Simulation summary

According to DFT-PBE, B27 iron monoboride has an enthalpy of formation of -0.35 eV atom⁻¹. Measurements on it find a formation enthalpy of -71.2 kJ/mol (powder, 298 K).

According to DFT-PBEsol, CrPtTe2(11-20) surface [P-3m1, No. 164] (8.4 Å film) has a mean nearest-neighbour (NN) spacing of 2.674 angstrom, a slab thickness d between the centres of the outermost atoms of 6.518 angstrom and a minimum interatomic distance of 2.635 angstrom.